Simulation summary

compound, symmetry, case, method, remark, result, experiment
Cd6SeSTe4, P3, -, TPSS, doubtful: it includes the strain energy of another functional's geometry, ΔEf -0.45 eV per atom, -
nickel orthotellurate (Ni3TeO6), R3, +2% equibiaxial strain in (0001), PBEsol, -, strain perpendicular to the (0001) plane -2.121 %, -
CuAsTe, Pnma, -, SevenNet-l3i5 (machine-learned potential), -, atomic volume 25.6 Å³ per atom, -
W2MoN3, Amm2, -, r2SCAN, -, DOS near EF (about ±0.2 eV) 0.517 states/eV per atom, -
Co2ZrWO8, Amm2, -, LDA+U, not the ground state, net magnetic moment μ 0.67 Bohr magnetons per atom, -
LaAlTa2S8, C2, -, r2SCAN, -, ΔEf -1.27 eV per atom, -
α-magnesium sulfate, -, -1.5% equibiaxial strain in (001), r2SCAN, -, atomic volume 10.7 Å³ per atom, "unstrained MgSO4 (Cmcm): volume = 11.03 Å³/atom (300 K, diffraction)"
WMoO6, P4mm, -, PBEsol, -, lowest optical phonon frequency at Γ (imaginary shown as negative) -202.1 1/cm, -
NaAg3Cl4, P-43m, -, PBE, -, static εr 6.2, -
orthorhombic MgSiN2, Pna21, +2% biaxial strain in the (010) plane, HSE06+D4, -, computed direct band gap 5.644 eV, "MgSiN2 (Pna21): smallest direct gap = 6.35 eV (film, optical transmittance)"
Ru2IrNi, Pmm2, +0.5% uniaxial deformation along [100], PBEsol, -, atomic volume 12.9 Å³ per atom, -
Nb2MnB2, P4/mbm, -, MACE-MPA-0 (machine-learned potential), -, ΔEf -0.67 eV per atom, -
TaNbRu2, P4/mmm, -, PBEsol, -, incompressibility 254 GPa, -
CuIn4, Ccce, -, PBE, -, ΔEf 0.02 eV per atom, -
B2 NiTi, Pm-3m, -, AM05, -, DOS near EF (about ±0.2 eV) 1.370 states/eV per atom; ⟨vF⟩ 3.472 10⁵ m/s, -
Li2PbMgP2O8, P-3, using the Li2BaMgP2O8 cell parameters, PBE, -, mean nearest-neighbor separation 1.755 angstrom; average distance from the Pb site to its 12 nearest neighbors 2.882 angstrom, -
PdNiGe2, P21/m, +1% equibiaxial strain in (001), PBEsol, -, DOS near EF (about ±0.2 eV) 0.310 states/eV per atom; energy difference ΔE with respect to the unstrained lattice 1.613 meV/atom; avg. in-plane stress (+ = tension) 1.868 GPa, -
In3GaAl4O12, R3, -, PBE, -, computed band-gap energy 2.80 eV, -
KLiNb2S6, R32, -, PBEsol, -, ΔEf -0.95 eV per atom, -
NbBSi2, R3m, +3% equibiaxial strain in (0001), WC, -, DOS near EF (about ±0.2 eV) 0.525 states/eV per atom; ⟨vF⟩ 4.585 10⁵ m/s, -
HfNbCl6, Fm-3m, -, SevenNet-0 (machine-learned potential), -, ΔEf -1.27 eV per atom, -
TaMnB4, R3m, -1% equibiaxial strain in (0001), PBEsol, -, DOS near EF (about ±0.2 eV) 0.411 states/eV per atom; degree of spin polarisation around EF 16.31 %; maximum spin magnetic moment on a single atom 1.265 μB; energy difference ΔE with respect to the unstrained lattice 3.729 meV/atom; avg. in-plane stress (+ = tension) -6.038 GPa, -
Si6GeSn5, P3m1, -, PBEsol, -, ΔEf 0.17 eV per atom, -
IrAl3, P-6m2, -, r2SCAN+rVV10, -, DOS near EF (about ±0.2 eV) 0.396 states/eV per atom; polycrystalline shear modulus in the Voigt-Reuss-Hill approximation 44.75 GPa; VRH-averaged elastic modulus E 120.7 GPa; total energy with respect to the Pmm2 structure 186.3 meV/atom; VRH Poisson's ratio 0.348; longitudinal sound speed in the polycrystalline material 5.050 km/s, -
Sc2YAlN4, Cm, -, PBEsol, -, lowest optical phonon frequency at Γ (imaginary shown as negative) 178.5 1/cm, -
Ta3NbC4, C2/m, +1% equibiaxial strain in (001), LDA, -, DOS near EF (about ±0.2 eV) 0.332 states/eV per atom; energy difference ΔE with respect to the unstrained lattice 5.102 meV/atom; avg. in-plane stress (+ = tension) 7.341 GPa, -
strontium cerate (SrCeO3), P3m1, -3% equibiaxial strain in (0001), PBEsol+U, -, energy difference ΔE with respect to the unstrained lattice 22.81 meV/atom; avg. in-plane stress (+ = tension) -8.416 GPa, -
MnCoPdNi, Pmmm, -, PBEsol, -, a 3.602 angstrom; lattice parameter b 3.616 angstrom; lattice constant c 3.675 angstrom; mass per unit volume 9.678 g/cm^3; mean nearest-neighbor separation 2.552 angstrom; shortest Co–neighbor distance in the first coordination shell 2.552 angstrom, -
RbKO, P4/nmm, -, PBEsol, -, lowest optical phonon frequency at Γ (imaginary shown as negative) -47.28 1/cm, -
Li2AgTl, Fm-3m, -, PBE, -, atomic volume 18.1 Å³ per atom, -
Ta2NbCo9, P-3m1, -, PBE, -, a 5.136 angstrom; lattice constant c 6.292 angstrom; mass per unit volume 11.38 g/cm^3; mean nearest-neighbor separation 2.567 angstrom; shortest Ta–neighbor distance in the first coordination shell 2.567 angstrom; longest Ta bond length in the first coordination shell 2.571 angstrom, -
Cd5ZnS3Se3, P3m1, +0.5% equibiaxial strain in (0001), Stillinger-Weber (force field), -, atomic volume 25.4 Å³ per atom, -